DFT results

Calculations on hcp Hf in P6_3/mmc with r²SCAN yield a cell length a of 3.195 Å, a cell parameter along the c axis of 5.031 Å, a density of 13.33 g/cm3, an average nearest-neighbor distance ⟨dNN⟩ of 3.119 Å and a smallest interatomic separation of 3.119 Å. In experiments on it, a = 3.195, c = 5.051 Å (hcp) and the density is 13.31 g/cm³ (α, hexagonal, 293 K). Calculations on TiWGe in P-62m with GGA-PBEsol yield a cell length a of 6.999 Å, a cell parameter along the c axis of 3.266 Å, a density of 10.94 g/cm3, an average nearest-neighbor distance ⟨dNN⟩ of 2.583 Å and a smallest interatomic separation of 2.482 Å. With GGA-PBE, we obtain for O substituting for N (ON) (site 2 of 4) in Hf6NbN7 in R-3m (4.76% O) a cell length a of 3.201 Å, a cell parameter along the c axis of 54.71 Å, a mean distance between the dopant and its 6 nearest neighbours of 2.361 Å and a change in cell volume per atom of 0.163 %. Calculations on Al substituting for Ge (AlGe) in Cu3Ge in P-6m2 (1 in 9) with GGA-PBEsol yield a cell length a of 2.685 Å, a cell parameter along the c axis of 8.201 Å, a mean distance between the dopant and its 12 nearest neighbours of 2.635 Å and a change in cell volume per atom of -0.379 %. Calculations on Si3CGe2 in P3m1 with LDA yield a cell length a of 3.614 Å and a cell parameter along the c axis of 9.044 Å. With rev-vdW-DF2, we obtain for ScB7N8 in Cm a cell length a of 14.72 Å, a b-axis length of 2.571 Å and a cell parameter along the c axis of 8.716 Å. Calculations on Se substituting for S (SeS) (next to 1 Cd and 3 Hg) in ordered Cd0.5Hg0.5S in P3m1 (1 in 18) with GGA-PBE yield a cell length a of 4.234 Å, a cell parameter along the c axis of 6.896 Å, a mean distance between the dopant and its 4 nearest neighbours of 2.681 Å and a change in cell volume per atom of 0.747 %. Calculations on P substituting for Si (PSi) (site 2 of 9) in ordered Ge0.25Si0.75 in Pm (1 in 18) with GGA-PBE yield a cell length a of 6.776 Å, a b-axis length of 3.911 Å, a cell parameter along the c axis of 9.512 Å, a mean distance between the dopant and its 4 nearest neighbours of 2.392 Å and a change in cell volume per atom of -0.695 %. With r²SCAN, we obtain for C15 ScAl2 in Fd-3m a cell length a of 7.557 Å. Experimentally, ScAl2 (Fd-3m) has a = 7.58 Å (powder XRD). With PBE+D3(BJ), we obtain for NbSSe in P-6m2 a cell length a of 3.357 Å and a cell parameter along the c axis of 12.21 Å. Calculations on Zr4CP4 in I4/mmm with GGA-PBEsol yield a cell length a of 4.586 Å, a cell parameter along the c axis of 20.18 Å, a density of 3.919 g/cm3, an average nearest-neighbor distance ⟨dNN⟩ of 2.438 Å and a smallest interatomic separation of 2.293 Å. Calculations on N substituting for O (NO) in WO3 in Pm-3m (1 in 24) with GGA-PBEsol yield a cell length a of 3.815 Å, a mean distance between the dopant and its 2 nearest neighbours of 1.919 Å and a change in cell volume per atom of 0.558 %. Calculations on Au2In3Sn in R3m with r²SCAN yield a cell length a of 4.669 Å and a cell parameter along the c axis of 23.00 Å. With GGA-PBE, we obtain for Rb2Pd3Te4 in Fddd a cell length a of 6.909 Å, a b-axis length of 11.99 Å, a cell parameter along the c axis of 28.91 Å, a density of 5.552 g/cm3, an average nearest-neighbor distance ⟨dNN⟩ of 2.940 Å and an average distance between Rb and its 15 nearest neighbours of 4.005 Å. Calculations on PtNiCuAl2 in P3m1 with GGA-PBEsol yield a cell length a of 4.054 Å, a cell parameter along the c axis of 5.007 Å, a density of 8.652 g/cm3, an average nearest-neighbor distance ⟨dNN⟩ of 2.441 Å and a smallest interatomic separation of 2.398 Å. Calculations on anti-rutile Ti2N with GGA-PBE yield a cell length a of 4.955 Å, a cell parameter along the c axis of 3.035 Å, a density of 4.892 g/cm3, an average nearest-neighbor distance ⟨dNN⟩ of 2.080 Å and a smallest interatomic separation of 2.080 Å. Experimentally, it has a = 4.945, c = 3.034 Å (rutile) and a density of 4.913 g/cm³ (X-ray density). Calculations on stishovite (SiO2) in P42/mnm with GGA-PBEsol yield a cell length a of 4.185 Å and a cell parameter along the c axis of 2.673 Å. When it is measured, a = 4.18 Å (stishovite, 296 K, X-ray diffraction). With GGA-PBEsol, we obtain for CaFe2PAs in I4mm a cell length a of 3.856 Å, a cell parameter along the c axis of 9.977 Å, a density of 5.770 g/cm3, an average nearest-neighbor distance ⟨dNN⟩ of 2.370 Å and a smallest interatomic separation of 2.173 Å. With rev-vdW-DF2, we obtain for Cl substituting for Se (ClSe) in FeSe in P4/nmm (25% Cl) (remark: doubtful: the cells may be in different spin or electronic states, so their differences needn't come from the stated change) a cell length a of 3.521 Å, a cell parameter along the c axis of 5.776 Å, a mean distance between the dopant and its 4 nearest neighbours of 2.410 Å and a change in cell volume per atom of -1.350 %. With r²SCAN, we obtain for Al substituting for Si in Si2N2O in Cmc21 (1 in 12) a cell length a of 8.963 Å, a b-axis length of 5.523 Å, a cell parameter along the c axis of 4.893 Å, a mean distance between the dopant and its 4 nearest neighbours of 1.812 Å and a change in cell volume per atom of 1.992 %. With GGA-PBEsol, we obtain for Ta2Nb2AsP3 in C2 a cell length a of 4.731 Å, a b-axis length of 11.37 Å and a cell parameter along the c axis of 4.731 Å. With GGA-PBEsol, we obtain for Ga substituting for Al (next to 6 Al, 6 Ni and 1 Pt) in PtNi3Al4 in R3 (25% Ga) a cell length a of 6.588 Å, a cell parameter along the c axis of 8.109 Å, a mean distance between the dopant and its 13 nearest neighbours of 2.686 Å and a change in cell volume per atom of 0.210 %. With GGA-PBE, we obtain for Al substituting for Si (AlSi) (site 1 of 2) in HfZrSi2O8 in I-4m2 (25% Al) a cell length a of 6.678 Å, a cell parameter along the c axis of 6.110 Å, a mean distance between the dopant and its 4 nearest neighbours of 1.763 Å and a change in cell volume per atom of 1.691 %. Calculations on L10 MnGa in P4/mmm with LDA yield a cell length a of 2.648 Å, a cell parameter along the c axis of 3.490 Å, a density of 8.456 g/cm3, an average nearest-neighbor distance ⟨dNN⟩ of 2.560 Å and a smallest interatomic separation of 2.560 Å. With r²SCAN+D3(BJ), we obtain for Ta2WMoS8 in Pmm2 a cell length a of 3.253 Å, a b-axis length of 12.21 Å and a cell parameter along the c axis of 5.647 Å. Calculations on CaMnSi in P4/nmm with GGA-PBE yield a cell length a of 3.934 Å and a cell parameter along the c axis of 7.760 Å. When it is measured, a = 4.194 Å (300 K, powder X-ray diffraction). With r²SCAN, we obtain for As at a substitutional site (AsSi) in Si in Ia-3 (6.25% As) a cell length a of 6.653 Å, a mean distance between the dopant and its 4 nearest neighbours of 2.442 Å and a change in cell volume per atom of 0.381 %. With GGA-PBE, we obtain for Ga substituting for Si (GaSi) in CaF2-type CoSi2 (1 in 16) a cell length a of 5.381 Å, a mean distance between the dopant and its 4 nearest neighbours of 2.387 Å and a change in cell volume per atom of 1.205 %. Calculations on Bi2InSb3Te9 in Cm with PBE+D3(BJ) yield a cell length a of 20.08 Å, a b-axis length of 4.308 Å, a cell parameter along the c axis of 14.01 Å, a density of 7.096 g/cm3, an average nearest-neighbor distance ⟨dNN⟩ of 3.022 Å and a conventional unit cell angle β of 127.8 °. Calculations on PtCuAl3 in P3m1 with GGA-PBEsol yield a cell length a of 4.198 Å and a cell parameter along the c axis of 5.029 Å. With GGA-PBEsol, we obtain for Pb substituting for Ga (site 1 of 2) in InGa2Al3As6 in Pm (1 in 4) a cell length a of 7.136 Å, a b-axis length of 4.104 Å, a cell parameter along the c axis of 10.06 Å, a mean distance between the dopant and its 4 nearest neighbours of 2.743 Å and a change in cell volume per atom of 3.311 %. Calculations on columbite TiO2 with GGA-PBEsol yield a cell length a of 4.541 Å, a b-axis length of 5.498 Å and a cell parameter along the c axis of 4.886 Å. When it is measured, a = 4.531, b = 5.501, c = 4.906 Å (powder, on the paper's own axes).